First-principles data

r2SCAN+D3(BJ)-ATM predicts that C18H8N4O2 (C2/m, No. 12) (uniaxially strained by -1% along [100]) has an average volume per atom of 9.7 Å3/atom. When unstrained C18H8N4O2 (C2/m) is measured, the volume is 10.04 Å³/atom (296 K, diffraction).
HSE gives Cs2LaYO4 (P2/m, No. 10) a computed minimum direct band gap of 3.642 eV and a median optical transition energy E_med of 11.03 eV.